crystal, symmetry, system, theory, remark, result, expt.
NaMgBO3, C2/c, -, r2SCAN+rVV10, -, density ρ 3.00 g/cm³; decomposition energy (negative if stable) -6 meV atom⁻¹; crystal binding energy relative to isolated atoms 5.62 eV/atom, -
ZrB2O4F2, "Fmm2, #42", -, DFT-HSE06, -, decomposition energy (negative if stable) 64 meV atom⁻¹, -
Cs3Ag2Ge2Cl9, Cm, -, DFT-r2SCAN, -, density ρ 3.68 g/cm³; crystal binding energy relative to isolated atoms 3.09 eV/atom, -
lanthanum metaborate, "C2/c, #15", -, r2SCAN+rVV10, -, "lowest optic-mode frequency ω_opt,min 109 cm-1; maximum phonon frequency ω_max at Γ (with NAC) 1566 cm-1; total bandwidth of hyperbolic dispersion 740 cm-1; frequency of the softest polar mode 146 cm-1", -
Y2P, "R-3m, #166", -, linear response in r2SCAN, -, electron-phonon coupling constant 0.34, -
Ti2Se2S, "Immm, #71", -, DFT-r2SCAN, the magnetic order is undecided, maximum magnetic moment on an individual atom 0.23 μB; magnetization 0.00 T; Fermi-level spin polarization magnitude 0.0 %; magnetic energy difference ΔE = E_other − EFM (lowest-energy other order) -0.5 meV per magnetic atom, -
MoP2, C2/m, -, "PBEsol, Reuss's bound at 300 K", -, PBEsol Reuss bulk modulus KR at 300 K 186.4 GPa, MoP2 (Cmc21): bulk modulus 238 GPa (equation-of-state fit to compression data)
RbKZnPb, "P2_1/m, #11", carriers: electrons, "PBEsol, with HSE06's band energies", -, "μe (best axis, full e–ph matrix elements) 120 cm2/V·s; electron mobility weighted by the density-of-states effective mass to the power 3/2 56 cm2/V·s; momentum relaxation time τm of electrons 31 fs; abs(S) at ne = 10¹⁸ cm⁻³ (same model) 430 μV/K; acoustic-mode share of the resistance to electron transport, to the nearest 5 percent 5 %; electron density-of-states effective mass (HSE06) 0.74 m0", -
LiCdBr3, "R3c, #161", -, r2SCAN+rVV10, -, V/N 25 Å^3/atom, -
AgZn, "P4/mmm, #123", -, DFT-r2SCAN, -, density ρ 9.28 g/cm³; crystal binding energy relative to isolated atoms 2.20 eV/atom; DOS at the Fermi level 0.234 per eV per atom, -
TlCuThTe3, "Cmcm, #63", -, "r2SCAN, of the electrons alone, at long wavelengths", -, linear birefringence 0.299; optical index n 3.105, -
LiSrAs, "Pnma, #62", -, "r2SCAN, of the electrons alone", -, linear birefringence 0.053; optical index n 2.760, -
Mg2TaN3, "Cmc2_1, #36", -, DFT-r2SCAN, without LO-TO splitting, highest phonon wavenumber at q = 0 (without LO–TO splitting) 861 cm-1, -
Rb2Pd3Tl4, "R-3m, #166", -, DFT-PBEsol, -, net spin moment 0.0 μB/atom, -
niobium dioxide fluoride, "P4/mmm, #123", -, derived from perturbation theory for the dielectric response (r2SCAN), -, highest principal index of refraction 2.45; largest principal Born effective charge of Nb 11.20 e, -
AgAlI4, "Cmcm, #63", -, DFT-r2SCAN, -, optical permittivity ε_opt 4.47, -
DyIr3B2, "P6/mmm, #191", -, DFT-r2SCAN, -, shear modulus G 136 GPa; modulus of elasticity 348 GPa, -
Ca3PbSn2, P4/mmm, -, "r2SCAN, for the best-conducting or the mean polarisation", above a zero of ε1 at 2.63 eV that is too damped to count, energy of the first plasmon for the polarisation of highest conductivity or averaged over polarisations 12.01 eV, -
BaZnPF, "P4/nmm, #129", -, DFT-r2SCAN, -, density ρ 5.15 g/cm³; decomposition energy (negative if stable) -14 meV atom⁻¹; crystal binding energy relative to isolated atoms 4.05 eV/atom, -
PdBi2, Fm-3m, -, DFT-r2SCAN, -, calculated band-gap energy 0.0 eV, "PdBi2 (C2/m): band gap 0 eV (a metal, no gap)"
Rb2BeSiO4, F-43m, -, DFT-r2SCAN, -, formation enthalpy -2.6 eV/atom, -
V3RhH, Amm2, -, r2SCAN+rVV10, -, formation enthalpy -0.3 eV/atom, -
Cu2ZrCl6, "P-1, #2", -, r2SCAN+D4, -, calculated band-gap energy 1.6 eV, -
ScZr, "Pmma, #51", -, DFT-r2SCAN, -, net spin moment 0.0 μB/atom, -
Y4Se3S3, R32, -, DFT-r2SCAN, -, formation enthalpy -2.3 eV/atom, -
Ca2ZnH6, "Fm-3m, #225", "gap: own, wavelength: 589, thickness: 500", r2SCAN with independent particles and LDA's gap, -, independent-particle electronic dielectric constant 6.93, -
CaNbO3(OH), "P2_1, #4", -, DFT-PBEsol, -, V/N 11 Å^3/atom, -
CsInI3, Pm-3m, -, r2SCAN+rVV10, -, formation enthalpy -1.1 eV/atom, -
ZrReSi, "P-62m, #189", -, "phonons alone in PBEsol, at 300 K", -, electron mean free path at 300 K 9.1 nm, -
BaTiS3, P63mc, -, DFT-HSE06, -, calculated band-gap energy 0.6 eV, "BaTiS3 (hexagonal, P63cm): band gap 0.3 eV (approximate value)"
YPd2, "I4/mmm, #139", -, DFT-r2SCAN, -, net spin moment 0.0 μB/atom, -
LaMg3NiIn, "Cmcm, #63", -, "r2SCAN, from the Fermi surface", -, mean intraband plasma frequency 3.99 eV, -